r²SCAN+D3(BJ) predicts that hexagonal In2O3 (space group P63/mmc, hexagonal) has a V/N of 13 Å³/atom. In the lab, In2O3 (R-3c) shows a volume of 12.61 Å³/atom (diffraction). r²SCAN+D3(BJ) predicts that monoclinic NbOCl2Br (space group C2/m, monoclinic) (pressurized to 8 GPa) has a V/N of 19 Å³/atom.